Computed values

hexagonal Li9Si4 in P6_3/mmc; MACE-MPA-0 (machine-learned potential); volume 15.2 Å³ per atom
wurtzite AlAs in P6_3mc, under uniaxial strain of -1.2% in the [11-20] direction; PBEsol; volume 22.8 Å³ per atom [measured: unstrained AlAs (F-43m): volume = 22.67 Å³/atom (diffraction)]
tetragonal CoCu2Sn in P4mm; PET-OMat-S (machine-learned potential); bulk modulus 123 GPa
cubic LuGa3 in Pm-3m; PBE; lattice constant a 4.219 Å; density 8.495 g/cm³; mean distance to the nearest neighbour 2.983 Å [measured: a = 4.19 Å (cubic AuCu3-type, powder X-ray diffraction)]
hexagonal Co6PtNi in P-6m2; PET-OMat-S (machine-learned potential); volume 11.5 Å³ per atom
Heusler Ru2FeSi; PBE; volume 12.9 Å³ per atom
WC-type TaC; PBEsol; density of states within about 0.2 eV of the Fermi level 0.806 states/eV per atom; mean Fermi velocity 3.764 10⁵ m/s; shear modulus (Hill average) 146.1 GPa; Young's modulus (Hill average) 378.9 GPa; elastic constant C11 536.0 GPa; elastic constant C12 183.1 GPa [measured: TaC (B1, Fm-3m): shear modulus = 220 GPa (300 K); TaC (Fm-3m): Young's modulus = 560 GPa]
orthorhombic TiMo in Cmmm, under uniaxial strain of +2% in the [001] direction; MACE-MPA-0 (machine-learned potential); lowest optical phonon at the zone centre (negative if imaginary) 166.1 cm⁻¹
rhombohedral perovskite LaAlO3, under uniaxial strain of +0.8% in the [1-100] direction; PBE; energy relative to the unstrained cell 0.528 meV/atom; uniaxial stress, positive in tension 2.204 GPa
monoclinic TiSiO4 in Cc; r2SCAN; calculated band gap 4.56 eV
tetragonal CaCdF4 in P4/mmm, +1.6% biaxial strain in (100), no Poisson relaxation; revPBE; hole mass (harmonic mean over directions) 2.079 m_e
LiBiBr4, nanosheet, isotropic in-plane strain of +1%; PET-OMAD-S (machine-learned potential); energy relative to the unstrained cell 0.646 meV/atom; mean in-plane stress, positive in tension 0.216 N/m
monoclinic FeCo2Ni3 in C2/m; LDA; density of states at the Fermi level 1.195 states/eV per atom; spin polarisation near the Fermi level -70.84 %; largest spin moment on one atom 2.528 μB
tetragonal NaYBi6 in P4/mmm, biaxially strained by -1% in the (001) plane; PET-OMAD-S (machine-learned potential); volume 29.0 Å³ per atom
monoclinic ordered Zr0.5Ti0.5S2 in P2_1/m; B3LYP; calculated smallest direct gap 1.931 eV
tetragonal La2RuAlO6 in P4/mmm; WC; density of states within about 0.2 eV of the Fermi level 0.353 states/eV per atom
hexagonal EuPt2NiGe2 in P6_3/mmc; PBE+U; lattice constant a 4.276 Å; lattice constant c 14.18 Å
rutile SnO2, under uniaxial strain of +0.75% in the [001] direction; CHGNet 0.3.0+D3(BJ) (machine-learned potential) (remark: without LO-TO splitting); highest zone-center phonon frequency 656 cm⁻¹ [measured: unstrained SnO2 (P42/mnm): highest zone-centre phonon = 781 cm⁻¹ (Raman)]
orthorhombic HgZnPI in Pmm2, biaxially strained by +2% in the (001) plane; GW (G₀W₀@PBE); calculated smallest direct gap 2.035 eV
MoP in P-6m2, -0.8% biaxial strain in the (0001) plane; LDA; volume 13.8 Å³ per atom [measured: unstrained MoP (P-6m2): volume = 14.35 Å³/atom (diffraction)]
trigonal ordered AlP0.5Sb0.5 in P3m1; PBE; lowest optical phonon at the zone centre (negative if imaginary) 69.57 cm⁻¹
hexagonal LaRu3Si2 in P6/mmm, at 8 gigapascals; PBE; change in volume -4.165 %
tetragonal Mn2PdZn in P4/mmm; r2SCAN; density of states within about 0.4 eV of the Fermi level 0.569 states/eV per atom; largest spin moment on one atom 3.886 μB
β-GaS in P6_3/mmc, biaxially strained by +1.6% in the (0001) plane; PBE+D3(BJ); lattice constant a 3.646 Å; lattice constant c 15.26 Å; density 3.849 g/cm³; mean distance to the nearest neighbour 2.357 Å; shortest distance from S to its first shell of neighbours 2.357 Å; longest distance from S to its first shell of neighbours 2.357 Å [measured: unstrained GaS (hexagonal, P63/mmc): density = 3.8 g/cm³ (298 K); unstrained GaS (hexagonal, layered, P63/mmc): a = 3.59, c = 15.49 Å]